Simulation summary

At the GGA-PBEsol level, trigonal AlGa5N6 (space group P31m) shows a volume of 11 Å³ per atom. At the SevenNet-0 (machine-learned potential) level, orthorhombic AgAu (space group Pmmn) shows a volume of 18 Å³ per atom. According to r²SCAN, NaCl-type CaSe has a volume of 26 Å³ per atom. At the PBE+D3 level, orthorhombic As (space group Cmce) shows a volume of 23 Å³ per atom. In experiments on it, the volume is 22.13 Å³/atom (diffraction). At the PET-OMAD-S (machine-learned potential) level, orthorhombic BaBiLa (space group Imm2) shows a volume of 38 Å³ per atom. According to SevenNet-0+D3(BJ) (machine-learned potential), Sr2ZrTiO6 (space group P4/mmm) has a volume of 13 Å³ per atom. At the PET-OMAD-S+D3(BJ) (machine-learned potential) level, monoclinic GaNbS2Se2 (space group Pm) shows a volume of 19 Å³ per atom. At the optB88-vdW level, orthorhombic ordered Ta0.6Nb0.4C (space group Immm) shows a volume of 11 Å³ per atom. At the GGA-PBE level, monoclinic Al2GaInN4 (space group Pm) shows a volume of 12 Å³ per atom. At the r²SCAN level, α-quartz SiO2 (space group P3221) shows a volume of 13 Å³ per atom. Measurements on it find a volume of 12.58 Å³/atom (298 K, diffraction). At the SevenNet-0 (machine-learned potential) level, tetragonal N5Sc4Y (space group I4/m) shows a volume of 12 Å³ per atom. According to GGA-PBEsol, CdZnTe2 (space group R3m) has a volume of 31 Å³ per atom. According to GGA-PBE, orthorhombic Ge3PbSi2 (space group F222) has a volume of 25 Å³ per atom. According to GGA-PBE, tetragonal HfN3Zr2 (space group I4/mmm) has a volume of 12 Å³ per atom. At the GGA-PBE level, rhombohedral CK4SeZn (space group R3m) shows a volume of 32 Å³ per atom. At the GGA-PBEsol level, orthorhombic Pd3Rb2Se4 (space group Fddd) shows a volume of 26 Å³ per atom.